Calculated properties

orthorhombic Ge4HfTi (Amm2), biaxially strained by -2.4% in the (001) plane by PBEsol => lowest optical phonon at the zone centre (negative if imaginary) 96.92 cm⁻¹
rhombohedral GeInSbSe4 (R3m) by rVV10 => lowest optical phonon at the zone centre (negative if imaginary) 38.09 cm⁻¹
hexagonal Ag6InSb (P-6m2) by M06-SX => density of states within about 0.2 eV of the Fermi level 0.178 states/eV per atom
tetragonal HfMo2Ti (P4/mmm) by PET-OMAD-S (machine-learned potential) => bulk modulus 154 GPa
tetragonal HgMgS2 (I-42d) by PBEsol => volume 23.8 Å³/atom
SnSi3Ge2N8 (Pm) by HSE06 => bulk modulus 202 GPa
tetragonal AgPd2Zn (P4/mmm) by AM05 (remark: doubtful) => mean Fermi velocity 9.679 10⁵ m/s
rhombohedral Bi2CrInO6 (R3) by BLYP => largest spin moment on one atom 2.752 μB
GaInO3 II, biaxially strained by +1.6% in the (11-20) plane by r2SCAN => volume 11.8 Å³/atom; vs measured: unstrained GaInO3 (P63/mmc): volume = 11.42 Å³/atom (diffraction)
hexagonal Ag2Rb2SeTe (P-6m2), biaxially strained by -2% in the (10-10) plane by HSE06 => computed smallest direct gap 0.651 eV, energy relative to the unstrained cell 3.993 meV/atom, mean in-plane stress, positive in tension -1.006 GPa
trigonal C5Mo2TiW2 (P3m1) by PBEsol => formation energy -0.23 eV/atom
monoclinic As3GaIn3Sb (Pm) by HISS+SOC => computed band gap 0.23 eV